First-principles data

As measured, Ge (Fd-3m) has a bulk modulus of 76 GPa (isotropic aggregate from single-crystal data). PBE gives Ge (germanium) a bulk modulus K of 60 GPa.
r2SCAN gives InBN2 (Cm) (uniaxial strain ∥ [010]: +2%) a mean atomic volume of 11.5 Å^3/atom.
SevenNet-0 (machine-learned potential) predicts that TiFeCoPt (P4mm) has a mean atomic volume of 13.3 Å^3/atom.
PBE predicts that Y2Ga2AlInN6 (P1) (P1 order with 71% unlike pairs) has a lattice parameter along the a axis of 5.377 angstrom, a cell length b of 6.004 angstrom, a c-axis lattice parameter of 6.020 angstrom, a density of 5.341 g/cm3 and an average nearest-neighbor distance ⟨d_NN⟩ of 2.008 angstrom.
PBE gives Pb2HfTiO6 (P4/mmm) (at 10 GPa) a lattice parameter along the a axis of 4.015 angstrom, a c-axis lattice parameter of 7.943 angstrom, a density of 9.555 g/cm3, an average nearest-neighbor distance ⟨d_NN⟩ of 2.125 angstrom, a distance from oxygen to the closest atom in its first coordination shell of 1.899 angstrom and a longest O bond length in the first coordination shell of 2.073 angstrom.
Experiment gives MgS (rock salt, Fm-3m) at ambient pressure a static permittivity of 11. PBEsol predicts that MgS (magnesium sulfide) (P63mc) (pressurized to 6 GPa) has a static dielectric constant ε_0 of 6.2.
In experiments on InP (F-43m), the formation enthalpy is -75 kJ/mol (298 K, thermochemical tables). PBE predicts that WZ indium phosphide has an E_form of -0.25 eV per atom.
HSE06@PBE gives HfSiGe2O8 (P-1) a calculated band-gap energy of 3.89 eV.
r2SCAN gives LiCuS (P63/mmc) a mean atomic volume of 14.8 Å^3/atom.
LDA+U gives CuGaO2 (copper gallium oxide) (Cmc21) (+4.5% (010) biaxial strain) a D(E) averaged from about 0.2 eV below to about 0.2 eV above E_F of 0.300 states/eV per atom.
MEAM (force field) predicts that MnFe6Co (P4/mmm) (0% unlike-species pairs, P4/mmm ordering) has a mean atomic volume of 11.7 Å^3/atom.
optB88-vdW predicts that In2Ga2N3As (P3m1) (remark: doubtful: it includes the strain energy of another functional's geometry) has an E_form of -0.19 eV per atom.
Measurements on LaPb3 (Pm-3m) find a volume of 29.52 Å³/atom (diffraction). r2SCAN predicts that AuCu3-type LaPb3 has a mean atomic volume of 30.2 Å^3/atom.
PBEsol predicts that L11 PtPd (pressurized to 3 GPa) has a calculated band-gap energy of 0.00 eV.
PBE gives A15 vanadium-gallium (Pm-3n) (under biaxial strain of +2% in the (001) plane, other dimensions fixed) an average nearest-neighbor distance ⟨d_NN⟩ of 2.466 angstrom, a distance from gallium to the closest atom in its first coordination shell of 2.699 angstrom and a longest Ga bond length in the first coordination shell of 2.719 angstrom.
PET-MAD-S 1.6 (machine-learned potential) gives KYPt2Bi2 (Pmm2) an E_form of -0.54 eV per atom.
r2SCAN gives NaAlSi (P4/nmm) (+2.25% (001) biaxial strain) a min. optical phonon freq. at Γ (imag. as negative) of 113.9 1/cm.
PBE+D3(BJ) predicts that NbMo3Se8 (Pmm2) has an E_form of -0.72 eV per atom.
r2SCAN predicts that LaHg2 (P6/mmm) (under biaxial strain of -3% in the (0001) plane, other dimensions fixed) (remark: doubtful: differences from other cells or methods may come from unequal k-meshes, smearings or other settings; without LO-TO splitting) has a highest optical phonon frequency at Γ of 138 1/cm.
GFN1-xTB (tight binding) gives ordered W0.5Mo0.5S2 (P-6m2) (+0.5% (0001) biaxial strain) (remark: doubtful: it relaxed to a cell whose proportions differ from the given one's by over 8%) an electron effective mass of 0.83 mₑ.
As measured, CdO (Fm-3m) has a volume of 12.95 Å³/atom (diffraction). LDA gives wurtzite CdO (P63mc) a mean atomic volume of 15.8 Å^3/atom.
MACE-MPA-0 (machine-learned potential) gives CaPbHf2O6 (Amm2) (remark: without LO-TO splitting) a highest optical phonon frequency at Γ of 748 1/cm.
r2SCAN predicts that MnFePt6 (P4/mmm) (uniaxial strain ∥ [110]: +1.5%) has a net spin moment of 1.18 μ_B/atom.
PET-MAD-S 1.6 (machine-learned potential) predicts that K6CdCl8 (Fm-3m) has a min. optical phonon freq. at Γ (imag. as negative) of 58.82 1/cm.